| Crystal | Symmetry | System | Theory | Computed bandgap energy [eV] | measured |
|---|---|---|---|---|---|
| Pb2SbNbO6 | Pmm2 | - | r2SCAN+rVV10 | 0.76 | - |
| GeN4Si2 | Cc, #9 | - | HSE06@PBE | 4.59 | - |
| HfO9PbSi3 | P-6c2, #188 | - | HSE06@PBE | 5.05 | - |
| Ge8S3Se4Te | Pm | +3% shear strain between [001] and [010] | PBE0@PBE | 1.63 | - |
| Al4IKO6 | P6/mmm, #191 | - | DFT (LDA) | 1.56 | - |
| Cu2Sb2Sr | P-3m1, #164 | - | DFT-PBEsol | 0.00 | Cu2Sb2Sr (P4/nmm): band gap 0 eV (a metal, no gap) |
| HfO4Zr | P-4m2, #115 | - | PBE0@PBE | 7.00 | - |
| Ga2SeTe | P3m1, #156 | - | revPBE+D3(BJ) | 0.22 | GaTe0.5Se0.5 (alloy, monoclinic, C2/m): band gap 1.8 eV (nanostructure, photoluminescence) |
| GaAlO3 | R3 | +2.25% biaxial strain in the (0001) plane, other dimensions held | HSE06@PBE | 4.78 | GaAlO3 (alloy, R-3c): band gap 6.45 eV (film, XPS energy-loss onset) |
| Pb4S2SnTe3 | C2/m, #12 | - | DFT (LDA) | 0.00 | - |
| CCdFKO3 | P-6m2, #187 | - | DFT-PBE | 1.81 | optical gap 5.11 eV (powder, diffuse reflectance) |
| AlB2P2Sb | P3m1, #156 | - | HSE06@PBE | 1.10 | - |